First-principles data

Ru5Pt (space group Pmmn), (010) surface, 12.9 Å film | r²SCAN | average DOS within approximately ±0.2 eV of the Fermi level: 1.179 states/eV per atom
rhombohedral potassium lutetium sulfide (11-20) surface (space group #166), 4.0 Å film | GGA-PBE | E_vac − E_VBM: 5.36 eV
MoRu (space group P-6m2), (11-20) surface, 8.2 Å film | PET-MAD-S 1.6 (machine-learned potential) | specific surface energy: 2.84 J m⁻²
HfNi4As2, (001) film, about 8 Å thick (on the ordered crystal's own axes), with Fe for the outermost Ni | GGA-PBE | electron work function: 4.29 eV
rhombohedral PbSnSSe (11-20) surface (space group #160), 8.5 Å film | GGA-PBE | E_vac − E_VBM: 4.53 eV
rhombohedral Ga2LuInO6 (space group #146) | GGA-PBEsol | atomic volume: 11.7 Å³ per atom
layered LiTiO2 | GGA-PBEsol | average DOS within approximately ±0.4 eV of the Fermi level: 0.400 states/eV per atom
PdAs2 (space group C2/c), Au substituting for Pd, 1 in 18 | PET-MAD-S 1.6 (machine-learned potential) | substitution energy: 0.55 eV
ordered Mo0.5W0.5S2, 2D slab | HSEsol | E_vac − E_VBM: 6.28 eV
hexagonal MnNiP (space group #189), Cu replacing Ni (Cu_Ni), 16.7% Cu | GGA-PBEsol | average DOS within approximately ±0.4 eV of the Fermi level: 0.653 states/eV per atom | net μ_spin per cell: 12.41 μB | highest spin moment of any atom: 2.055 μB
In3AsSb2 (space group Imm2), (010) surface, 20.3 Å film | r²SCAN | E_vac − E_VBM: 4.79 eV
boron phosphide, thin (110)-oriented layer, about 10 Å thick, with Sb for the outermost P | GGA-PBEsol | average DOS within approximately ±0.2 eV of the Fermi level: 0.185 states/eV per atom
orthorhombic platinum silicide (001) surface (space group #62), 11.9 Å film | PET-OMat-S (machine-learned potential) | specific surface energy: 1.38 J m⁻²
tetragonal Cu2CdTiS4 (100) surface (space group #121), 8.2 Å film | GGA-PBE (remark: doubtful: it includes the strain energy of another functional's geometry) | specific surface energy: 0.80 J m⁻²
CdI2-type magnesium dichloride, 2D slab, 3 layers | HSE06@PBE | conduction band minimum below the vacuum level: 1.95 eV
BiSbSe3, Ti replacing Bi (Ti_Bi) in a sheet, 1 in 4 | GGA-PBEsol (remark: doubtful: the moment doesn't fit the electron count, so bands are partly filled on this k-mesh) | net μ_spin per cell: 0.778 μB | highest spin moment of any atom: 0.459 μB
GeSiO4 (space group Cmmm), (010) surface, 9.2 Å film | MS2 (remark: doubtful: it includes the strain energy of another functional's geometry) | specific surface energy: 1.28 J m⁻²
tetragonal ordered Ga0.75Al0.25As (space group #115), Si replacing Ga (Si_Ga) (site 1 of 2), under +1% of biaxial strain in the (001) plane, 1 in 12 | r2SCAN+D3(BJ)-ATM (remark: doubtful) | substitution energy: 1.62 eV
rhombohedral Zr3CN (space group #148) | GGA-PBEsol | a-axis length: 5.653 Å | c-axis length: 15.79 Å
cubic Cu4ZrPd3 (space group #229) | EAM (force field) | modulus of rigidity (Hill average): 25.57 GPa | isotropic Young's modulus in the Voigt–Reuss–Hill (VRH) scheme: 72.02 GPa | highest zone-center phonon frequency of the computed cell: 276.2 cm⁻¹ | isotropic Poisson ratio (VRH): 0.408
hexagonal Sc6VTe2 (space group #189) | PET-MAD-S 1.6 (machine-learned potential) | ΔHf: -0.63 eV/atom
tetragonal ordered Hf0.5Zr0.5O2 (110) surface (space group #88), 5.4 Å film | GGA-PBEsol | calculated Eg: 2.87 eV
InSbTe3 (space group R3m), sheet, 2 layers | PBE+D3(BJ) (remark: doubtful) | average DOS within approximately ±0.2 eV of the Fermi level: 0.114 states/eV per atom
2H-tin(IV) sulfide, 2D slab, 1 layer | HSE | calculated minimum direct band gap: 2.689 eV; vs experimental value: bulk SnS2 (CdI2 type (C6), P-3m1): smallest direct gap 2.88 eV (direct transition, optical absorption)
mohite (dicopper tin trisulfide) | GGA-PBE (remark: doubtful: it includes the strain energy of another functional's geometry) | ΔHf: -0.28 eV/atom; vs experimental value: formation enthalpy -263.8 kJ/mol (powder, measured enthalpy of 2CuS + SnS reaction)
rhombohedral ordered Al0.875Ga0.125Te0.5Se0.5 (space group #160) | PBE+D3(BJ) | theoretical density: 4.123 g/cc | mean nearest-neighbour distance: 2.537 Å | a-axis length: 7.813 Å | c-axis length: 24.80 Å | average bond length from Al to its 4 closest atoms: 2.567 Å | average bond length from Ga to its 4 closest atoms: 2.543 Å
trigonal MnNiSeTe (11-20) surface (space group #156), 3.9 Å film | PET-OMat-S (machine-learned potential) | specific surface energy: 0.14 J m⁻²
monoclinic Si2GeO6 (space group #5), neutral interstitial O (O_i), 36-atom cell, from the pure elements | MACE-MPA-0 (machine-learned potential) | E_form: 1.91 eV
rhombohedral Zn2PI (space group #160), 2D slab, 4 layers | SevenNet-l3i5+D3(BJ) (machine-learned potential) | cleaving energy: 0.44 J m⁻²
cubic HfCo2 (space group #227) | GGA-PBEsol (remark: doubtful) | spin polarization ratio near the Fermi energy: -30.25 %
monoclinic Ta3ZrNb2N3 (space group #8) | GGA-PBEsol | atomic volume: 13.5 Å³ per atom
monoclinic Al4N3F3 (100) surface (space group #5), 8.1 Å film | GGA-PBEsol | E_vac − E_VBM: 4.80 eV